Computed values

| crystal | symmetry | case | experiment | theory | result |
|---|---|---|---|---|---|
| As2B5P3 | R3m, #160 | under uniaxial strain of +3% in the [0001] direction, other dimensions fixed | - | PBEsol | average distance from each atom to its closest neighbor 2.002 angstrom; shortest P–neighbor distance in the first coordination shell 1.986 angstrom; longest P–neighbour distance in the first coordination sphere 2.007 angstrom |
| laffittite (AgAsHgS3) | - | biaxially strained by +1% in the (001) plane | unstrained AgAsHgS3 (Cc): volume = 21.86 Å³/atom (diffraction) | PBE | volume 23.9 Å³ per atom |
| AlBe3Bi2P | P-6m2, #187 | under 2 GPa pressure | - | PBE | volume change -3.127 % |
| Co16Si7Ta6 | Fm-3m, #225 | - | - | PBE | maximum site-projected spin moment 0.000 μB |